Calculated properties

When orthorhombic GaCuMo2 (space group No. 47) (in the unit cell of V2CuGa) is calculated with optPBE-vdW, the density of electronic states g(E) within roughly 0.2 eV on either side of the Fermi level is 0.530 states/eV per atom and the avg. Fermi velocity v_F is 5.535 10⁵ m/s. We ran HLE17 on tetragonal MnAu2GeS4 (space group No. 82) and found that its effective mass of electrons is 0.26 m₀. We ran WC on tetragonal ordered AlAs0.5Sb0.5 (space group No. 115) and found that its effective mass of electrons is 0.14 m₀. When nitratine (NaNO3) (space group No. 167) is calculated with MACE-MPA-0 (machine-learned potential), the volume is 13.3 Å^3/atom. In the lab, it shows a volume of 12.28 Å³/atom (diffraction). We ran DFT-LDA on trigonal Ga2Cu2Ge (space group No. 164) (in the unit cell of Rh2Ga2Ge) and found that its density of electronic states g(E) within roughly 0.2 eV on either side of the Fermi level is 0.340 states/eV per atom. When hexagonal PbCd2S3 (space group No. 186) is calculated with r²SCAN+rVV10, the volume is 27.9 Å^3/atom. We ran DFT-LDA on rhombohedral PbSb2Te4 (space group No. 166) and found that its volume is 31.4 Å^3/atom. We ran vdW-DF3-opt1 on hexagonal CoVGe (space group No. 194) ((0001) in-plane biaxial strain of -2.4%) (remark: doubtful: the average over energy may be far from the value at the Fermi level itself, and can even change the other way) and found that its density of electronic states g(E) within roughly 0.2 eV on either side of the Fermi level is 1.035 states/eV per atom.